Crystal  Space group  Case  Method  Remark  Result  experiment
trigonal Rb<sub>2</sub>NaRhI<sub>6</sub>  P-3m1  -  PBEsol  -  Debye temperature from elastic constants 90.46 K  -
hexagonal La<sub>2</sub>PtPdP<sub>2</sub>  P-6m2  +1% biaxial strain in the (0001) plane  r2SCAN  -  lowest zone-center optical phonon frequency (negative if imaginary) 66.08 cm-1  -
Na2AgBr3  I4/mmm  -  PBEsol  -  average high-frequency dielectric constant 3.959; orientationally averaged refractive index in the long-wavelength limit 1.990; birefringence (n<sub>e</sub> − n<sub>o</sub>) -0.061  -
orthorhombic WNi<sub>2</sub>  Immm  -  HSE06  -  bulk modulus B<sub>0</sub> 279 GPa  -
AgAuTlBiCl6  R3  -  PBE0  -  theoretical E<sub>g</sub> 3.99 eV  -
trigonal Cd<sub>2</sub>Zn<sub>2</sub>S<sub>3</sub>Te  P3m1  -  r2SCAN+SOC  doubtful: it includes the strain energy of another functional's geometry  enthalpy of formation -0.72 eV per atom  -
tetragonal ScAl<sub>2</sub>N<sub>3</sub>  I-4m2  -  GAM  -  volume 11.9 A^3/atom  -
hexagonal CaPdGe  P6<sub>3</sub>/mmc  -  rev-vdW-DF2  doubtful: it includes the strain energy of another functional's geometry  enthalpy of formation -0.71 eV per atom  -
Zr2SSeTe2  No. 156  -  r2SCAN+D3(BJ)  -  lowest zone-center optical phonon frequency (negative if imaginary) 20.80 cm-1  -
tetragonal Hf<sub>3</sub>ZrO<sub>8</sub>  I-42m  -  MS0  -  volume 11.1 A^3/atom  -
hexagonal Zr<sub>3</sub>Pt<sub>2</sub>NiGa<sub>3</sub>  P-62m  -  r2SCAN  -  density of states N(E) averaged over approximately E<sub>F</sub> ± 0.2 eV 0.228 states/eV per atom  -
triclinic In<sub>4</sub>AlGaP<sub>4</sub>Sb<sub>2</sub>  P1  on the lattice of In4AlGaAs4Sb2  MACE-MPA-0 (machine-learned potential)  -  lowest zone-center optical phonon frequency (negative if imaginary) 48.44 cm-1  -
trigonal Cd<sub>2</sub>Mg<sub>2</sub>SSe<sub>3</sub>  P3m1  -  MACE-MPA-0 (machine-learned potential)  -  bulk modulus B<sub>0</sub> 44 GPa  -
tetragonal FeCo<sub>2</sub>PdN  P4/mmm  -  HSE06  doubtful: the differences between the cells may be largely numerical noise or rounding; without LO-TO splitting  highest Γ-point phonon frequency 687 cm-1  -
rhombohedral KYS<sub>2</sub>  R-3m  -  WC  -  volume 25.2 A^3/atom  volume = 25.54 Å³/atom (293 K, diffraction)
rhombohedral Lu<sub>2</sub>InBiO<sub>6</sub>  R3  -  HSE06  doubtful: it includes the strain energy of another functional's geometry  enthalpy of formation -2.49 eV per atom  -
TaPtCoAl  P4mm  -  PET-OMat-S (machine-learned potential)  -  enthalpy of formation -0.63 eV per atom  -
VZrCN  R3m  -  PET-OMat-S (machine-learned potential)  -  lowest zone-center optical phonon frequency (negative if imaginary) 143.8 cm-1  -
Zr3Mo  Cmmm  -  LDA  -  density of states N(E) averaged over approximately E<sub>F</sub> ± 0.2 eV 1.280 states/eV per atom  -
alpha-Rb<sub>2</sub>Te  Pnma  -  r2SCAN  -  maximum zone-centre vibrational frequency of the computational cell 102.2 cm-1  -
cubic AgInC<sub>4</sub>N<sub>4</sub>  P-43m  at 3 GPa  PBEsol  -  lowest zone-center optical phonon frequency (negative if imaginary) -65.83 cm-1; average high-frequency dielectric constant 2.466; orientationally averaged refractive index in the long-wavelength limit 1.570; birefringence (n<sub>e</sub> − n<sub>o</sub>) 0.000  -
rhombohedral LaPtNiSi  R3m  on the lattice of LaPtNiAl  PBEsol  -  phonon resistivity ρ<sub>ph</sub> perpendicular to c at room temperature 14.40 μΩ·cm; ρ<sub>ph</sub>(300 K) along c 46.36 μΩ·cm; e-ph coupling constant 0.415; electronic mean free path at room temperature 6.823 nm  -
Y3Ag2Al  P4/mmm  -  SCAN  -  theoretical E<sub>g</sub> 0.00 eV  -
Al2BiAsTe4  P2/m  -  PET-OMat-S (machine-learned potential)  -  Debye temperature from elastic constants 190.6 K  -
tetragonal BaZn<sub>2</sub>AgSi  I4mm  -  PBEsol  -  intrinsic resistivity at 300 K 24.4 μΩ·cm  -
RbK3Na2P2  P3m1  -  MACE-MPA-0 (machine-learned potential)  -  lowest zone-center optical phonon frequency (negative if imaginary) 62.63 cm-1  -
monoclinic CaTaVO<sub>6</sub>  Cm  -  vdW-DF2  -  enthalpy of formation -3.17 eV per atom  -
tetragonal B<sub>2</sub>CS  I-42d  -  PBEsol  -  enthalpy of formation -0.25 eV per atom  -
tetragonal Zr<sub>2</sub>N<sub>2</sub>O  I4/mmm  -  HSE06  -  theoretical minimum direct band gap 3.066 eV  -
TaZrCGe  P-6m2  -  HSE12s  -  theoretical E<sub>g</sub> 0.00 eV  -
monoclinic TaSn<sub>3</sub>S<sub>5</sub>TeSe<sub>2</sub>  Pm  -  r2SCAN+rVV10  -  density 5.462 g/cc; mean NN distance 2.565 Å; a 6.131 Å; b-axis lattice constant 3.670 Å; lattice parameter c 13.28 Å; conventional unit cell angle β 90.83 °  -
BiSbSTeSe  Cm  +2% biaxial strain in the (100) plane  HSE06+D3(BJ)  -  theoretical E<sub>g</sub> 0.57 eV  -